With PET-OMAD-S (machine-learned potential), we obtain for ZrIr2Zn in Fm-3m, #225 a bulk modulus B0 of 212 GPa. With vdW-DF2, we obtain for Pb2NH in R-3m, #166 a bulk modulus B0 of 41 GPa. Calculations on PtCu3 in Pm-3m, #221 (at 4.5 GPa) with PET-OMAD-S (machine-learned potential) yield a bulk modulus B0 of 195 GPa. Calculations on CsLaS2 in R-3m with DFT (PBEsol) yield a bulk modulus B0 of 41 GPa. Calculations on IrRh3 in Pm-3m with DFT (PBEsol) yield a bulk modulus B0 of 322 GPa. Calculations on ordered Ta0.5Nb0.5P in P4/mmm, #123 with DFT (PBEsol) yield a bulk modulus B0 of 192 GPa. Calculations on BaAlSi in P-6m2 with DFT (r2SCAN) yield a bulk modulus B0 of 51 GPa. With DFT (r2SCAN), we obtain for TaWMoP3 in P3m1, #156 a bulk modulus B0 of 229 GPa. With DFT (PBEsol), we obtain for delta-HfN (at 12 GPa) a bulk modulus B0 of 345 GPa. As measured, HfN (Fm-3m) at ambient pressure has a bulk modulus of 260 GPa. With PET-OMAD-S (machine-learned potential), we obtain for ordered HfSi0.25Ge0.75S in I-42m, #121 a bulk modulus B0 of 132 GPa. Calculations on Al4P3N in R3m, #160 with DFT (PBEsol) yield a bulk modulus B0 of 98 GPa. With DFT (PBEsol), we obtain for Pd in Fm-3m a bulk modulus B0 of 204 GPa. Measurements on it find a bulk modulus of 193 GPa (fcc, 298 K, from elastic constants). With DFT (PBEsol), we obtain for OsAl2 in I4/mmm, #139 a bulk modulus B0 of 201 GPa. Calculations on AuGa2 in Fm-3m with DFT (PBEsol) yield a bulk modulus B0 of 87 GPa. Calculations on Ru2GeTi in P4/mmm with DFT (PBEsol) yield a bulk modulus B0 of 237 GPa. With EAM (force field), we obtain for TiAgAl2 in I-4m2, #119 a bulk modulus B0 of 82 GPa.